{"compound": "CdHg3SSeTe2", "space_group": "No. 38", "method": "r2SCAN", "energy of formation [eV/atom]": -0.31}
{"compound": "LaIr", "space_group": "No. 166", "method": "PET-OMat-S (machine-learned potential)", "energy of formation [eV/atom]": -0.59}
{"compound": "BaSrMg2SiGe", "space_group": "No. 44", "method": "PET-OMat-S (machine-learned potential)", "energy of formation [eV/atom]": -0.45}
{"compound": "NiCoSi2", "space_group": "No. 4", "method": "MACE-MPA-0 (machine-learned potential)", "energy of formation [eV/atom]": -0.54}
{"compound": "BaRuZnGe2", "space_group": "No. 119", "method": "PBEsol", "energy of formation [eV/atom]": -0.32}
{"compound": "cubic perovskite CsCaCl3", "space_group": "Pm-3m", "method": "BEEF-vdW", "energy of formation [eV/atom]": -2.49}
{"compound": "ordered Sr2Zn0.5Mg0.5", "space_group": "No. 123", "method": "SG4", "energy of formation [eV/atom]": -0.05}
{"compound": "ordered Mo0.5W0.5F5", "space_group": "No. 2", "method": "LDA", "energy of formation [eV/atom]": -2.76}
{"compound": "wurtzite-stannite Cu2ZnSnSe4", "method": "PET-MAD-S 1.6+D3(BJ) (machine-learned potential)", "energy of formation [eV/atom]": -0.45, "lab value": "Cu2ZnSnSe4 (I-4): formation enthalpy -392 kJ/mol, or -0.5079 eV/atom (calorimetry of direct synthesis from the elements)"}
{"compound": "ordered WGe0.5Si1.5", "space_group": "No. 5", "method": "optB88-vdW", "remark": "doubtful: it includes the strain energy of another functional's geometry", "energy of formation [eV/atom]": 0.12}
{"compound": "Sr2AsCl", "space_group": "R-3m", "method": "SevenNet-l3i5 (machine-learned potential)", "energy of formation [eV/atom]": -1.71}
{"compound": "GaSb4P2As3", "space_group": "I-4m2", "method": "r2SCAN+rVV10", "energy of formation [eV/atom]": 0.22}
{"compound": "Y3PdNiCuAl3", "space_group": "P-6", "method": "MS2", "remark": "doubtful: it includes the strain energy of another functional's geometry", "energy of formation [eV/atom]": -0.65}
{"compound": "MgCd3SSe3", "space_group": "R3m", "method": "rev-vdW-DF2", "remark": "doubtful: it includes the strain energy of another functional's geometry", "energy of formation [eV/atom]": -0.77}
{"compound": "Cd4STe3", "space_group": "R3m", "method": "PBEsol", "energy of formation [eV/atom]": -0.41}
{"compound": "Ti4Fe", "space_group": "I4/m", "method": "r2SCAN+rVV10", "energy of formation [eV/atom]": -0.06}